Computed values

Task: estimate the PBEsol result for ZrNiGa in P63/mmc.
Answer: volume 15.4 A^3/atom

Task: estimate the r²SCAN+D3(BJ)-ATM result for WReS2Te2 in Cm (at 4 GPa).
Answer: volume 20.3 A^3/atom

Task: estimate the PBEsol result for calcium copper arsenide (CaCu6As2) in P4/mmm.
Answer: volume 14.9 A^3/atom

Task: estimate the PBEsol result for lithium chromium sulfide (LiCrS2) in C2/m (at 6 GPa).
Answer: volume 13.8 A^3/atom
Experimentally, LiCrS2 (P-3m1) at ambient pressure has a volume of 15.57 Å³/atom (diffraction).

Q: What does MACE-MPA-0 (machine-learned potential) give for yttrium cobalt aluminum boride (Y2Co6Al3B) in P-6m2?
A: The volume is 13.9 A^3/atom.

Task: estimate the rVV10 result for zirconium molybdenum selenide (ZrMo2Se8) in P-3m1.
Answer: volume 29.2 A^3/atom

Task: estimate the r2SCAN result for hafnium molybdenum vanadium nitride (HfMo2VN4) in Cm.
Answer: volume 10.2 A^3/atom

Task: estimate the BEEF-vdW result for the Co-Cu-Al compound CoCuAl4 in C2/m.
Answer: volume 13.8 A^3/atom